First-principles data

Ga4AlP2As3 (space group R3m); LDA (remark: doubtful: it includes the strain energy of another functional's geometry); formation enthalpy: -0.38 eV atom⁻¹
La2Ir2Zn (space group Immm, No. 71); PBEsol; minimum optical phonon frequency ω_min at the Γ point (imaginary modes negative): 67.23 cm⁻¹; dimensionless electron–phonon coupling λ_el-ph: 0.837; mean free path of electrons at room temperature: 3.103 nm
BeCN2 (space group I-4m2, No. 119); PET-OMat-S (machine-learned potential); G_VRH: 36.90 GPa; aggregate Young's modulus Y (VRH): 100.3 GPa; elastic constant C11: 203.9 GPa; elastic constant C12: 6.45 GPa; elastic constant C13: 81.59 GPa; elastic constant C33: 445.6 GPa
LuRhF6 (space group R-3, No. 148); PET-MAD-S 1.6+D3(BJ) (machine-learned potential); bulk elastic modulus: 24 GPa
MgZn5O6 (space group P-3m1, No. 164), pressurized to 12 GPa; AM05+U; volume: 8.7 Å3/atom
HfTaNbC3 (space group P4mm, No. 99); PBEsol; minimum optical phonon frequency ω_min at the Γ point (imaginary modes negative): 85.77 cm⁻¹; e-ph resistivity at room temperature (I ∥ ab): 27.20 uOhm cm; phonon-limited resistivity along the c axis at room temperature: 20.01 uOhm cm; dimensionless electron–phonon coupling λ_el-ph: 0.752; mean free path of electrons at room temperature: 4.509 nm
thallium hexafluorosilicate (space group Fm-3m, No. 225), at the lattice parameters of Cs2SiF6; WC; calculated bandgap energy: 4.90 eV
InGaP2O8 (space group C2); r2SCAN (remark: without LO-TO splitting); highest-frequency Γ mode without LO–TO splitting: 1163 cm⁻¹
ordered Mg0.5Hg0.5S (space group I-42d, No. 122); PBEsol; minimum optical phonon frequency ω_min at the Γ point (imaginary modes negative): 35.10 cm⁻¹
K2NaIrH6 (space group Fm-3m, No. 225), ε_biax = -0.8% in the (110) plane; LDA; volume: 12.0 Å3/atom
anatase-type tin dioxide (space group I4_1/amd, No. 141); PBEsol; energy relative to the Cc phase: -359.1 meV per atom
Sc2Ti3Ir (space group R-3m, No. 166); HSE06; formation enthalpy: -0.40 eV atom⁻¹
ordered Mg0.5Zn0.5Zr (space group P4/mmm, No. 123); MS2; density of states within about 0.2 eV of the Fermi energy: 0.864 states/eV per atom
titanium trialuminide (space group P6_3/mmc, No. 194); PBEsol+DMFT; calculated bandgap energy: 0.00 eV; vs experimental value: TiAl3 (phase not stated): band gap 0 eV (metallic, no gap)
ScSn2 (space group Cmcm, No. 63); PBEsol; density of states within about 0.2 eV of the Fermi energy: 0.479 states/eV per atom
La4Pt4SbP3 (space group Imm2, No. 44); LDA (remark: doubtful: it includes the strain energy of another functional's geometry); formation enthalpy: -1.32 eV atom⁻¹
skippenite (Bi2Se2Te) (space group R-3m, No. 166), pressurized to 6 GPa; r2SCAN+D3(BJ); volume: 27.4 Å3/atom; vs experimental value: Bi2Se2Te (R-3m) at ambient pressure: volume 29.43 Å³/atom (diffraction)
RbLiGa2S4 (space group I-4), +3% biaxial strain in the (100) plane, other dimensions held; HSE06; calculated minimum direct band gap: 3.382 eV; total energy per atom referenced to zero strain: 9.545 meV per atom; mean in-plane normal stress in the tension-positive convention: 1.993 GPa
Cs2MgCdAsP (space group I2_12_12_1, No. 24); HSE06; mixing energy relative to Cs2MgCdP2 and Cs2MgCdAs2 in the P-4m2 structure: 1.927 meV per atom
LaCuSb (space group P6_3/mmc, No. 194); N12; formation enthalpy: -0.82 eV atom⁻¹
CaTaIr (space group P4/nmm, No. 129); PET-OMat-S (machine-learned potential); formation enthalpy: -0.43 eV atom⁻¹
BaNi3 (space group R-3m), +2% uniaxial strain along [0001], other dimensions held; HSE06; minimum optical phonon frequency ω_min at the Γ point (imaginary modes negative): -181.5 cm⁻¹
Ag2CuSn (space group Amm2, No. 38); PBEsol; crystal density: 9.420 g/cc; mean nearest-neighbor separation: 2.711 angstrom; lattice parameter a: 4.402 angstrom; cell length b: 2.906 angstrom; unit cell dimension c: 10.97 angstrom; Cu-site bond length averaged over the 7 nearest neighbours: 2.824 angstrom
NbNiGe (space group F-43m); MACE-MPA-0 (machine-learned potential) (remark: without LO-TO splitting); highest-frequency Γ mode without LO–TO splitting: 225 cm⁻¹